formula	symmetry	system	theory	remark	result	experimental value
BaSrTi2O6	R3m	Sb substituting for Ti (site 1 of 2), 1 in 6	DFT-PBE	doubtful	net spin magnetic moment per cell 0.192 μ_B; maximum local spin moment 0.059 μ_B	-
monoclinic PdPtSe2S2	#7	-	DFT (LDA)	doubtful: it includes the strain energy of another functional's geometry	ΔHf -0.3 eV/atom	-
orthorhombic tridymite (SiO2)	C2221	(110) surface, 4.4 Å film	PBEsol+D3(BJ)	-	ionization potential (IP) 8.4 eV	SiO2 (amorphous): ionisation energy = 9.4 eV
tetragonal WSi2	-	(001) face, 7.8-Å-thick slab	DFT-PBE	doubtful: it includes the strain energy of another functional's geometry	surface energy γ 2.5 J/m2	-
InGa2Al2N5	Cm	-	DFT-PBEsol	-	theoretical density 5.363 g/cm3; average nearest-neighbor distance 1.927 Å; a 10.66 Å; cell parameter along the b axis 3.206 Å; c 7.884 Å; β (conventional cell) 119.6 °	-
Ra	-	(110) film, about 11 Å thick, with Mo for the outermost Ra	rev-vdW-DF2	-	workfunction 4.0 eV	-
tetragonal ZrHfGe2O8	#89	V_{O}⁰ defect, 24-site supercell, all Δμ = 0 relative to the elemental phases	SevenNet-0 (machine-learned potential)	-	ΔEf 4.2 eV	-
GaSb	-	-	DFT (r2SCAN)	-	cell volume per atom 29 Å³/atom	-
orthorhombic SnLa2S5	#55	Bi_{Sn} defect, on 1 of 4 sublattice sites	DFT (r2SCAN)	doubtful	density of electronic states g(E) within roughly 0.4 eV on either side of the Fermi level 0.154 states/eV per atom	-
orthorhombic Ga4Ba7As9	#59	Sr_{Ba} defect (10-fold site), on 1 of 14 sublattice sites	DFT-PBEsol	-	density of electronic states g(E) within roughly 0.4 eV on either side of the Fermi level 0.081 states/eV per atom	-
CsKBr2	P-3m1	(11-20) surface, 7.1 Å film	HSE06@PBE	-	calculated direct band gap 4.957 eV	-
tetragonal LiCsBrCl	#129	-	PET-OMat-S (machine-learned potential)	-	cell volume per atom 32 Å³/atom	-
hexagonal Al6ThLu	#187	(11-20) face, 12.6-Å-thick slab	r2SCAN+D3(BJ)-ATM	-	workfunction 3.8 eV	-
orthorhombic Ti2SeS	#44	Te_{Se} defect, doped with 12.5% tellurium	SCAN	-	density of electronic states g(E) within roughly 0.4 eV on either side of the Fermi level 0.304 states/eV per atom	-
ScSbTe3	-	Pb_{Sc} defect in a sheet, on 1 of 4 sublattice sites	DFT-PBEsol	-	a 4.186 Å; cell parameter along the b axis 7.308 Å; thickness between the outermost atoms 7.324 Å; ⟨d⟩ from the doped site to its 6 NNs 3.161 Å; ΔA_atom/A_atom 1.913 %	-
monoclinic NiCoSi2	#4	(001) face, 8.9-Å-thick slab	revPBE	-	workfunction 4.4 eV	-
triclinic Si6Ge5Sn	#1	Bi_{Ge} defect (next to 3 Ge and 1 Si), on 1 of 10 sublattice sites	revPBE	-	calculated HOMO-LUMO gap 0.000 eV	-
orthorhombic FeCo	#74	(001) face, 11.9-Å-thick slab	MEAM (force field)	-	surface energy γ 2.5 J/m2	-
trigonal Pt2SnSe6	#164	Sb_{Se} defect (site 1 of 3), on 1 of 24 sublattice sites	PBE+D3(BJ)	-	density of electronic states g(E) within roughly 0.4 eV on either side of the Fermi level 0.253 states/eV per atom	-
Ti3C2Si MAX phase	-	-	DFT (r2SCAN)	-	a 3.067 Å; c 17.68 Å	a = 3.074, c = 17.68 Å (diffraction)
1T'-TaTe2	C2/m	(010) surface, 5.4 Å film	DFT-PBEsol	-	average nearest-neighbor distance 2.672 Å; vertical distance between the film's topmost and bottommost nuclei 4.224 Å; minimum atomic pair distance r_min 2.589 Å	-
alpha-quartz GeO2	#154	(0001) face, 7.7-Å-thick slab	HSE06@PBE	-	ionization potential (IP) 9.6 eV	-
Ga2CdO4 spinel	-	V_{Ga}⁰ defect, supercell size: 28 atoms	DFT-PBE	-	net spin magnetic moment per cell 3 μ_B; maximum local spin moment 0.447 μ_B	-
Ga6P3Sb2As	Pm	-	DFT (LDA)	doubtful: it includes the strain energy of another functional's geometry	ΔHf -0.2 eV/atom	-